DFT-PBEsol predicts that open-framework Si (Si24) (space group Cmcm) (remark: doubtful: it includes the strain energy of another functional's geometry) has a ΔE (vs. C2/m phase) of 21.90 meV/atom.

DFT-PBE gives trigonal hafnia (HfO2) (space group #152) a volume of 25.1 Å³/atom. In experiments on HfO2 (P21/c), the volume is 11.53 Å³/atom (diffraction).

DFT-PBE predicts that hexagonal yttrium manganese phosphide Y2Mn12P7 (space group #174) has a maximum site-projected spin moment of 2.550 Bohr magnetons.

vdW-DF-C09 predicts that monoclinic diiodine pentoxide (I2O5) (space group #14) (+1.5% (010) biaxial strain) has a harmonic mean of the directional hole effective masses of 4.481 m0.

DFT-PBE gives rock-salt SnSe (space group Fm-3m) an a-axis length of 6.057 Å, a ρ of 5.907 g cm⁻³, an average nearest-neighbor distance ⟨d_NN⟩ of 3.029 Å, a shortest Sn–neighbor distance in the first coordination shell of 3.029 Å and a longest Sn bond length in the first coordination shell of 3.029 Å. Measurements on it find a = 6.02 Å (halite, 298 K). Measurements on SnSe (orthorhombic distorted rock salt, Pnma) find a density of 6.18 g/cm³ (300 K).

DFT-PBEsol predicts that chalcopyrite beryllium silicon nitride (space group #122) (+2.4% [001] uniaxial strain, lateral dimensions fixed) has a calculated VBM–CBM gap of 3.42 eV.

PBE+U predicts that cubic copper nickel oxide CuNi2O4 (space group #227) has a calculated gap between occupied and unoccupied bands at the sampled k-points (may overestimate the band gap, reported as 0 below 0.1 eV) of 0.00 eV.

DFT-PBE predicts that RuCo2NiSi8 (space group C2/m) has a shortest Ni–neighbor distance in the first coordination shell of 2.339 Å and a longest Ni bond length in the first coordination shell of 2.382 Å.

r²SCAN+D3(BJ) predicts that Rh2O3 (space group R-3c) (remark: without LO-TO splitting) has a highest optical phonon frequency at Γ of 635 1/cm.

DFT (LDA) predicts that Na9Ga4 (space group Cmcm) (at 3 GPa) (remark: doubtful) has a density of states within about 0.4 eV of the Fermi energy of 0.375 states/eV per atom.

PET-OMat-S (machine-learned potential) predicts that orthorhombic Au2GeS3 (space group #44) has an E_f of -0.04 eV/atom.

DFT (LDA) predicts that Ni (space group Fm-3m) has a volume of 10.0 Å³/atom. Measurements on it find a volume of 10.94 Å³/atom (diffraction).

DFT-PBE predicts that Re3B (space group Cmcm) has an a-axis length of 2.903 Å, a unit cell dimension b of 9.398 Å, a unit cell dimension c of 7.344 Å, a ρ of 18.88 g cm⁻³, an average nearest-neighbor distance ⟨d_NN⟩ of 2.233 Å and a shortest Re–neighbor distance in the first coordination shell of 2.218 Å. Experimentally, Re3B (Cmcm) has a = 2.89, b = 9.313, c = 7.258 Å (diffraction, on the paper's own axes) and a density of 19.4 g/cm³.

PET-OMat-S (machine-learned potential) gives hexagonal cesium arsenide (Cs3As) (space group #194) (remark: doubtful: it relaxed to a cell whose proportions differ from the given one's by over 8%) a volume of 55.1 Å³/atom. Measurements on Cs3As (P63cm) find a volume of 46.77 Å³/atom (293 K, diffraction).

PET-OMAD-S (machine-learned potential) predicts that Ag2In (space group Pmm2) (+2.4% biaxial strain in the (100) plane) has a volume of 19.2 Å³/atom.

DFT-PBEsol predicts that GeO2 (space group C2/c) has an E_f of -1.62 eV/atom. In experiments on GeO2 (phase not stated), the formation enthalpy is -580 kJ/mol (298 K).

HSE06@PBE gives a sheet of InGaSe2 (remark: doubtful) an E_vac − E_CBM of 4.20 eV.

DFT-PBE predicts that rhombohedral zirconium tungsten silicide Zr4WSi5 (space group #166) (remark: doubtful) has a density of states within about 0.2 eV of the Fermi energy of 0.358 states/eV per atom.

DFT-PBE predicts that cubic zinc silicide Zn2Si (space group #227) has a density of states within about 0.2 eV of the Fermi energy of 0.378 states/eV per atom.

DFT-PBEsol gives orthorhombic intermetallic LuVHg (space group #42) (-1% (010) biaxial strain) an a-axis length of 4.918 Å, a unit cell dimension b of 5.002 Å, a unit cell dimension c of 9.729 Å, a ρ of 11.84 g cm⁻³, an average nearest-neighbor distance ⟨d_NN⟩ of 2.897 Å and a shortest Lu–neighbor distance in the first coordination shell of 2.948 Å.

GFN1-xTB (tight binding) predicts that rhombohedral ordered GaP0.8As0.2 (space group #160) has an elastic stiffness coefficient c44 of 33.28 GPa.

DFT-PBEsol gives rhombohedral scandium indium aluminum nitride Sc3InAlN5 (space group #160) (remark: doubtful: it includes the strain energy of another functional's geometry) an E_f of -1.43 eV/atom.

DFT (LDA) predicts that tetragonal CuSbF2I2 (space group #99) has an E_f of -1.18 eV/atom.

DFT-PBEsol predicts that ScAlN2 (space group Pna21) (-0.75% biaxial strain in the (100) plane) has a ΔE vs. the undeformed cell of 0.602 meV/atom and a mean in-plane stress σ_∥ (positive = tensile) of -1.076 GPa.

PET-MAD-S 1.6 (machine-learned potential) predicts that rhombohedral ordered Sc0.8In0.2N (space group #166) (+1.5% uniaxial strain parallel to [11-20]) has a volume of 11.6 Å³/atom.

DFT-PBE predicts that InScAl2O6 (space group P21/c) has an average electron effective mass of 0.36 m0.

DFT-PBEsol predicts that cubic intermetallic LiNiGa2 (space group #225) has a bulk modulus of 105 GPa.

DFT-PBEsol gives rhombohedral Ti4HfCN4 (space group #160) (-1.5% (0001) biaxial strain) an out-of-plane strain ε_⊥ for the (0001) orientation of 1.080 %.

DFT-r2SCAN gives trigonal calcium metaantimonate (CaSb2O6) (space group #162) (fixed PbSb2O6 cell) a calculated lowest direct bandgap of 3.690 eV.

SevenNet-0 (machine-learned potential) gives monoclinic InGa3As2Sb2 (space group #6) (remark: without LO-TO splitting) a highest optical phonon frequency at Γ of 198 1/cm.

DFT-PBE gives tetragonal LaC2 (space group I4/mmm) a volume of 17.1 Å³/atom. Experimentally, it has a volume of 16.95 Å³/atom (diffraction).

DFT-PBE predicts that delta-titanium hydride (space group #225) has a volume of 7.2 Å³/atom. When TiH2 (Fm-3m) is measured, the volume is 7.25 Å³/atom (diffraction).